Benchmark for U2Co2In (P4/mbm)

Lattice constant a: calculated: r2SCAN 7.386 Å; PBEsol 7.325 Å | expt.: 7.361 Å (X-ray diffraction)
Lattice constant c: calculated: PBEsol 3.231 Å; r2SCAN 3.249 Å | expt.: 3.431 Å (X-ray diffraction)